Simulation summary

Crystal & Symmetry & Case & Method & Remark & Result & observed \\
\hline
tetragonal Y$_2$TaPt$_9$ & P4/mmm & v$_\text{Pt}$[0] (site 2 of 4), calculated in a cell of 24 atoms & HSEsol & - & density of states within about 0.4 eV of the Fermi level 0.288 states/eV per atom & - \\
monoclinic Ta$_2$Nb$_3$C$_4$ & C2/m & Nb$_\text{i}$[0], calculated in a cell of 27 atoms & GAM & - & density of states within about 0.4 eV of the Fermi level 0.388 states/eV per atom & - \\
orthorhombic NbReS$_2$Te$_2$ & Imm2 & v$_\text{S}$[0] (next to 2 Nb and 1 Re), calculated in a cell of 36 atoms & r2SCAN meta-GGA & - & density of states within about 0.4 eV of the Fermi level 0.488 states/eV per atom & - \\
tetragonal Fe$_2$B & I4/mcm & - & HSE06 hybrid DFT & - & density of states within about 0.4 eV of the Fermi level 0.308 states/eV per atom; spin polarisation near the Fermi level -23.33 %; largest spin moment on one atom 2.951 μB & ordered moment = 1.9 μB (tetragonal CuAl2-type, for Fe) \\
tetragonal Sr$_8$Sb$_5$Te & I$\bar{4}$ & - & GGA-PBEsol & - & density of states within about 0.4 eV of the Fermi level 0.547 states/eV per atom & - \\
tetragonal Ni$_2$B & I4/mcm & Al$_\text{B}$, dopant: Al, 25% & HSE06 hybrid DFT & doubtful: the k-mesh, or the interpolation on it, may be too coarse & density of states within about 0.4 eV of the Fermi level 0.365 states/eV per atom & - \\
tetragonal Mo$_5$RuAl$_2$ & P$\bar{4}$m2 & - & r²SCAN+rVV10 & - & density of states within about 0.4 eV of the Fermi level 0.537 states/eV per atom & - \\
ScHfRhZn & P4mm & Al substituting for Zn, 1 in 8 & r2SCAN meta-GGA & - & density of states within about 0.4 eV of the Fermi level 0.592 states/eV per atom & - \\
AlB2-type MgB$_2$ & - & Ti$_\text{Mg}$, sublattice concentration 1/8 & r2SCAN meta-GGA & - & density of states within about 0.4 eV of the Fermi level 0.230 states/eV per atom & - \\
Rh2PtAl & I-4m2 & In substituting for Al, 1 in 8 & r2SCAN meta-GGA & - & density of states within about 0.4 eV of the Fermi level 0.971 states/eV per atom & - \\
hexagonal VNiGa & P6$_3$/mmc & Va$_\text{Ga}$[0], calculated in a cell of 36 atoms & GGA-PBEsol & - & density of states within about 0.4 eV of the Fermi level 0.953 states/eV per atom & - \\
ZrGe & Pnma & - & r²SCAN+SOC & doubtful: the average over energy may be far from the value at the Fermi level itself, and can even change the other way & density of states within about 0.4 eV of the Fermi level 0.290 states/eV per atom & - \\
cubic MgSc$_3$S & Pm$\bar{3}$m & Se$_\text{S}$, dopant: Se, 12.5% & r2SCAN meta-GGA & - & density of states within about 0.4 eV of the Fermi level 0.786 states/eV per atom & - \\
cubic SrCdNi$_6$O$_8$ & Pm$\bar{3}$ & - & OFR2 & - & density of states within about 0.4 eV of the Fermi level 0.381 states/eV per atom; energy of mixing from CdNi3O4 and SrNi3O4 in the Pm-3n structure -7.494 meV/atom & - \\
monoclinic MgPt$_5$Pd$_2$ & C2/m & Ni$_\text{Pd}$, sublattice concentration 1/8 & HSE12s & doubtful: the run may have ended in a false, metastable or unconverged electronic or spin state & density of states within about 0.4 eV of the Fermi level 0.653 states/eV per atom & - \\
ThSi2-type YSi2 & I41/amd & K substituting for Y, 25% K & r2SCAN meta-GGA & - & density of states within about 0.4 eV of the Fermi level 0.340 states/eV per atom & - \\
Ca₂GeRhSn & #12 & neutral rhodium vacancy, calculated in a cell of 30 atoms & BLYP & - & density of states within about 0.4 eV of the Fermi level 0.514 states/eV per atom & - \\
tetragonal ordered In$_{4.5}$Ga$_{0.5}$Sn & P4/mmm & - & vdW-DF-cx & - & density of states within about 0.4 eV of the Fermi level 0.480 states/eV per atom & - \\
hexagonal TaNi & P6$_3$/mmc & - & TM & - & density of states within about 0.4 eV of the Fermi level 1.103 states/eV per atom & - \\
W2Ru3Ni & P1 & - & HSE06 hybrid DFT & - & density of states within about 0.4 eV of the Fermi level 0.737 states/eV per atom & - \\
V2NbTa2C5 & R-3m & neutral V-on-Ta antisite, 40-atom cell & GGA-PBEsol & doubtful: the cells may differ in a second way, such as a distortion that only some of them made, so their differences needn't come from the stated change & density of states within about 0.4 eV of the Fermi level 0.416 states/eV per atom & - \\
Co5Ni3 & I-4m2 & Zn substituting for Co (next to 6 Co and 6 Ni), 1 in 20 & vdW-DF2 & - & density of states within about 0.4 eV of the Fermi level 1.152 states/eV per atom; spin polarisation near the Fermi level -56.53 %; net spin moment of the cell 36.32 μB; largest spin moment on one atom 1.614 μB & - \\
tetragonal Mn$_2$Ir$_2$Co$_2$GaSi & P$\bar{4}$m2 & - & r²SCAN+rVV10 & - & density of states within about 0.4 eV of the Fermi level 0.375 states/eV per atom; spin polarisation near the Fermi level 59.82 %; largest spin moment on one atom 3.498 μB & - \\
Y2ZrN3 & I4/mmm & Sc substituting for Y, 1 in 10 & r2SCAN meta-GGA & - & density of states within about 0.4 eV of the Fermi level 0.184 states/eV per atom & - \\
tetragonal LaGa$_6$ & P4/nbm & - & HSE12s & doubtful & density of states within about 0.4 eV of the Fermi level 0.102 states/eV per atom & - \\
orthorhombic TaIr & Pmma & - & HSE06 hybrid DFT & - & density of states within about 0.4 eV of the Fermi level 0.606 states/eV per atom & - \\
monoclinic Y$_2$ScZr$_3$N$_6$ & C2/m & - & GGA-PBEsol & - & density of states within about 0.4 eV of the Fermi level 0.225 states/eV per atom & - \\
rhombohedral Zr$_2$Ir$_3$In$_2$ & R$\bar{3}$m & - & HSE12s & - & density of states within about 0.4 eV of the Fermi level 0.236 states/eV per atom & - \\
tetragonal LaScGa$_2$ & P4/mmm & - & HSE06 hybrid DFT & - & density of states within about 0.4 eV of the Fermi level 0.452 states/eV per atom & - \\
Ba5In2Sn & Fmmm & - & HSE06 hybrid DFT & - & density of states within about 0.4 eV of the Fermi level 0.848 states/eV per atom & - \\
Sc18Ni6PtAu11 & P31m & - & HSE06 hybrid DFT & - & density of states within about 0.4 eV of the Fermi level 0.529 states/eV per atom & - \\
rhombohedral Y$_8$CTe$_4$Se$_3$ & R$\bar{3}$m & C$_\text{Se}$[0], calculated in a cell of 32 atoms & r2SCAN meta-GGA & - & density of states within about 0.4 eV of the Fermi level 0.335 states/eV per atom & - \\